DFT results

V2GdLaO8 (space group #119); MACE-MPA-0 (machine-learned potential) (remark: without LO-TO splitting); highest phonon wavenumber at q = 0 (without LO–TO splitting) 852 cm-1
ordered InTe0.25Se0.5S0.25 (space group #156), P3m1 configuration, 0% heteroatomic pairs; PBE+D3(BJ); volume 30 A^3/atom
Al2GaN3 (space group #156), -2% (0001) biaxial strain; GGA-PBE; out-of-plane strain ε_⊥ for the (0001) orientation 0.986 %
HfPtSe2Te2 (space group P2/m), at 3 GPa; GGA-PBEsol; density of states within about 0.2 eV of the Fermi energy 0.321 states/eV per atom
AgYCs2Cl6 (space group #225), -1% (001) biaxial strain; GGA-PBEsol; electron effective mass m* 0.37 m_e
ordered NbS1.5Se0.5 (space group #156), -1% (0001) biaxial strain; PBE+D3(BJ); volume 19 A^3/atom
TiO2(B) (space group C2/m); r²SCAN; electron effective mass m* 2.12 m_e; vs experiment: TiO2 (anatase, I41/amd): electron mass 1 m_e (approximate)
MnCdCl4, freestanding sheet, +1% in-plane uniaxial strain perpendicular to the shortest lattice vector; GGA-PBE; ionization potential 6.5 eV
ordered CdS0.5Se0.5 (space group #123); optB88-vdW; volume 23 A^3/atom
HgGeNP (space group #187); rev-vdW-DF2 (remark: doubtful: the k-mesh, or the interpolation on it, may be too coarse); density of states within about 0.2 eV of the Fermi energy 0.865 states/eV per atom; Fermi-surface average of v_F 3.173 10⁵ m/s
ordered In0.25Ga0.75Se (space group #156); PBE+D3(BJ); direction-averaged hole mass m_h (harmonic mean) 0.174 m_e
PbSi4C5 (space group R3m); GGA-PBE; volume 12 A^3/atom
t-Se; r2SCAN+D3(BJ); volume 27 A^3/atom; vs experiment: volume 26.10 Å³/atom (diffraction)
RuCa2O4 (space group #64); revPBE; net spin moment 0.2 μB per atom
ordered HfGa0.5Al0.5 (space group #65), under biaxial strain of +2% in the (010) plane, other dimensions fixed; LDA; density of states within about 0.2 eV of the Fermi energy 0.719 states/eV per atom; ΔE vs. the undeformed cell 11.54 meV atom⁻¹; average in-plane stress (σ_xx + σ_yy)/2 (tensile > 0) 5.241 GPa
Ga2AlAs2Bi (space group I-4m2), on the lattice of Ga2AlAs2Sb; GGA-PBE (remark: doubtful); G_H 29.29 GPa; E_Hill 75.82 GPa; elastic stiffness constant C11 103.7 GPa; elastic stiffness constant C12 35.74 GPa; elastic stiffness constant C13 46.51 GPa; elastic stiffness constant C33 88.37 GPa